Simulation summary

Sc2InN3 (Immm), at 6 GPa by HSEsol -> calculated min. direct gap 2.816 eV
Ti2Si3C3Sn2 (R3m) by rev-vdW-DF2 -> ΔEf 0.41 eV per atom
Sc2In3GaN6 (#8), biaxial ε∥ = +1.2%, (001) plane by DFT-LDA -> average electron effective mass 0.19 m_e
alpha-Si3N4 (#159), biaxial ε∥ = -1.5%, (0001) plane by DFT (PBEsol) -> mean atomic volume 10.3 Å³/atom; vs measured: unstrained Si3N4 (P31c): volume = 10.49 Å³/atom (diffraction)
WP (#216) by DFT (PBE) -> average DOS within approximately ±0.2 eV of the Fermi level 1.414 states/eV per atom, average vF 3.438 10⁵ m/s, ΔE relative to the WC-type structure 982.6 meV atom⁻¹
Pd6AlBBi (P-6), -2.4% uniaxial strain along [0001] by PET-OMat-S (machine-learned potential) -> energy difference ΔE with respect to the unstrained lattice 2.053 meV atom⁻¹, uniaxial stress σ (positive in tension) -1.855 GPa
ordered SnS1.5Se0.5 (#26), -1.2% uniaxial deformation along [010] by PBE+D3(BJ) (remark: doubtful) -> directionally averaged hole effective mass (harmonic mean) 1.186 m_e
ordered Mg0.5Hg0.5Br2 (#115) by PBE+D3(BJ) -> average electron effective mass 0.42 m_e
α′-CoFe by DFT (PBE) -> bulk elastic modulus 190 GPa; vs measured: bulk modulus = 188 GPa (300 K)
CsAg2SbTe4 (#121) by DFT (PBEsol) -> volumetric mass density 5.654 g/cm^3, mean nearest-neighbour distance 2.879 Å, length of lattice vector a 7.527 Å, unit-cell parameter c 10.17 Å, mean distance between the cesium site and the 4 closest atoms 3.589 Å
ordered Hf0.2Zr0.8S2 (#87) by SevenNet-0 (machine-learned potential) -> softest optical mode frequency at q = 0 (negative if unstable) 79.82 cm^-1
Li7VO6 (#146) by DFT (PBEsol) (remark: without LO-TO splitting) -> top zone-centre optical mode 700 cm^-1
Ca2TiZrO6 (P4/mcc), on the lattice of Sr2TiZrO6 by DFT (PBEsol) -> mean nearest-neighbour distance 2.102 Å, mean distance between the calcium site and the 12 closest atoms 2.842 Å
NiPt (#156), +1.6% biaxial strain in (11-20), no Poisson relaxation by MEAM (force field) -> energy difference ΔE with respect to the unstrained lattice 10.12 meV atom⁻¹, mean in-plane normal stress in the tension-positive convention 7.319 GPa
Nb2S5 (#139) by SevenNet-l3i5 (machine-learned potential) (remark: doubtful: it relaxed to a cell whose proportions differ from the given one's by over 8%) -> Voigt–Reuss–Hill shear modulus 8.67 GPa, E_Hill 24.64 GPa, elastic stiffness coefficient c11 61.00 GPa, elastic stiffness coefficient c12 59.11 GPa, elastic stiffness coefficient c13 39.59 GPa, elastic stiffness coefficient c33 74.68 GPa
ordered Mg0.5Hg0.5Cl2, sheet by PW91 -> VBM depth below vacuum 7.72 eV
TaVS5 (#107) by DFT (PBEsol) -> length of lattice vector a 6.259 Å, unit-cell parameter c 11.09 Å, volumetric mass density 2.998 g/cm^3, mean nearest-neighbour distance 2.215 Å, shortest V–X distance (X in the first shell) 2.165 Å, distance from V to its farthest first-shell neighbor 2.231 Å
AgGaTe2 (#140) by DFT (PBEsol) -> volumetric mass density 7.203 g/cm^3, mean nearest-neighbour distance 2.847 Å, length of lattice vector a 8.386 Å, unit-cell parameter c 5.674 Å, mean distance between the silver site and the 4 closest atoms 2.847 Å; vs measured: AgGaTe2 (chalcopyrite, I-42d): density = 6.05 g/cm³ (X-ray)
h-ScN by PET-OMat-S (machine-learned potential) -> bulk elastic modulus 153 GPa; vs measured: ScN (Fm-3m): bulk modulus = 221 GPa (powder, synchrotron XRD in a diamond anvil cell to 53.9 GPa)
SrPbZr2O6 (Pmm2), +1% uniaxial strain along [010] by DFT (PBEsol) -> energy difference ΔE with respect to the unstrained lattice 0.824 meV atom⁻¹, uniaxial stress σ (positive in tension) 2.030 GPa
ordered HgS0.2Te0.8 (#139), at a pressure of 1.5 GPa by DFT (PBE) -> average DOS within approximately ±0.2 eV of the Fermi level 0.556 states/eV per atom
HfZrGe2O8 (#12), uniaxially strained by +1.5% along [010], zero transverse strain by DFT (PBE) -> directionally averaged hole effective mass (harmonic mean) 1.749 m_e, energy difference ΔE with respect to the unstrained lattice 3.059 meV atom⁻¹, uniaxial stress σ (positive in tension) 6.148 GPa
PtGe2 (Pnnm), +4.5% shear strain between [010] and [100] by PET-OMat-S (machine-learned potential) -> energy difference ΔE with respect to the unstrained lattice 7.571 meV atom⁻¹, τ_shear 2.855 GPa
FeBrCl (P4/nmm) by SevenNet-l3i5 (machine-learned potential) -> mean atomic volume 21.9 Å³/atom